Simulation summary

## Mg$_{6}$SeTe$_{5}$ [No. 65], under biaxial strain of +0.8% in the (001) plane
DFT-PBEsol results
energy relative to the unstrained structure: 1.062 meV atom⁻¹
mean in-plane stress σ$_{∥}$ (positive = tensile): 0.855 GPa

## Ca2Hf2GeCl5 [Immm]
DFT-PBEsol results
formation energy from the elements: -1.6 eV per atom

## ordered Cs$_{0.5}$Li$_{0.5}$Ge [No. 44]
DFT-PBEsol results
remark: without LO-TO splitting
ω$_{max}$(Γ): 413 cm-1

## ordered Sn$_{0.5}$Ge$_{0.5}$O [No. 129], under biaxial strain of -1.5% in the (001) plane
r2SCAN+rVV10 results
out-of-plane strain normal to (001): 0.845 %

## Zn3Se2Te [P-3m1]
PET-OMat-S (machine-learned potential) results
atomic volume: 21 Å^3/atom

## Sc-Mo-Ga compound ScMoGa$_{2}$ [No. 25], under biaxial strain of -1% in the (001) plane
DFT-PBEsol results
average DOS within approximately ±0.2 eV of the Fermi level: 0.729 states/eV per atom
avg. Fermi velocity v$_{F}$: 3.084 10⁵ m/s
energy relative to the unstrained structure: 2.531 meV atom⁻¹
mean in-plane stress σ$_{∥}$ (positive = tensile): -2.214 GPa

## Sr2ZrTiO6 [I4/m], at 1.5 GPa
CHGNet 0.3.0 (machine-learned potential) results
atomic volume: 13 Å^3/atom

## sodium hexachloroniobate(V), free-standing 2D crystal, strained +1.5% along both in-plane axes
PET-OMat-S (machine-learned potential) results
energy relative to the unstrained structure: 0.439 meV atom⁻¹
mean in-plane 2D stress (positive = tensile): 0.153 N/m

## alpha-quartz silicon(IV) oxide [No. 154], +3% axial strain in the [1$\bar{1}$00] direction
PET-OMAD-S (machine-learned potential) results
atomic volume: 13 Å^3/atom
lab value: unstrained SiO2 (P3121): volume 12.58 Å³/atom (diffraction)

## ordered Ta$_{0.5}$Nb$_{0.5}$C [No. 166]
DFT-r2SCAN results
average DOS within approximately ±0.2 eV of the Fermi level: 0.322 states/eV per atom
avg. Fermi velocity v$_{F}$: 7.857 10⁵ m/s

## yttrium indium gallium oxide YInGa$_{2}$O$_{6}$ [No. 164], under biaxial strain of +3% in the (0001) plane
DFT-PBEsol results
out-of-plane strain normal to (0001): -3.326 %

## SnGeSi [Imm2], +1% uniaxial strain along [100]
DFT-r2SCAN results
energy relative to the unstrained structure: 0.816 meV atom⁻¹
longitudinal stress in uniaxial tension (+) or compression (−): 1.092 GPa

## ordered In$_{0.75}$Ga$_{0.25}$P [No. 47]
RPBE results
average DOS within approximately ±0.2 eV of the Fermi level: 0.361 states/eV per atom

## palladium nickel silicide PdNiSi [No. 216]
PET-OMat-S (machine-learned potential) results
elastic modulus C$_{11}$: 162.7 GPa
elastic modulus C$_{12}$: 147.2 GPa
elastic modulus C$_{44}$: -7.93 GPa

## ordered Cs$_{2}$Hg$_{0.5}$Cd$_{0.5}$Te [No. 166], (0001) biaxial strain, ε$_{∥}$ = +2%, ε$_{⊥}$ = 0
DFT-PBE results
energy relative to the unstrained structure: 2.623 meV atom⁻¹
mean in-plane stress σ$_{∥}$ (positive = tensile): 0.473 GPa

## In$_{2}$AlN$_{2}$As [No. 6]
revPBE results
average DOS within approximately ±0.4 eV of the Fermi level: 0.109 states/eV per atom

## ordered Mg$_{0.5}$Cd$_{0.5}$Te [No. 115]
DFT-PBEsol results
atomic volume: 34 Å^3/atom

## Li5PS4Cl2 [Amm2]
DFT-r2SCAN results
computed direct gap E$_{g}$,dir: 3.254 eV

## ordered In$_{0.25}$Ga$_{0.375}$Al$_{0.375}$N [No. 6]
DFT-PBEsol results
harmonic average of the effective mass of holes over crystal directions: 0.609 m_0

## tungsten palladium germanide WPdGe$_{2}$ [No. 4]
DFT (LDA) results
computed VBM–CBM gap: 0.0 eV

## PtNi$_{3}$SiGe$_{3}$ [No. 6]
DFT (LDA) results
average DOS within approximately ±0.2 eV of the Fermi level: 0.327 states/eV per atom

## B2 ScRu [Pm-3m], -3.6% uniaxial strain along [001], other dimensions held
DFT-PBE results
lowest zone-centre optic mode frequency (negative when imaginary): 219.7 cm-1

## hafnium(IV) oxide [No. 29], under uniaxial strain of +1.6% in the [010] direction, other dimensions fixed
rev-vdW-DF2 results
computed direct gap E$_{g}$,dir: 4.623 eV
lab value: unstrained HfO2 (monoclinic, P21/c): smallest direct gap 5.61 eV (powder, 300 K, diffuse reflectance)

## ordered Sc$_{0.75}$In$_{0.25}$N [No. 166], under biaxial strain of +1.6% in the (0001) plane
DFT-PBEsol results
harmonic average of the effective mass of holes over crystal directions: 0.551 m_0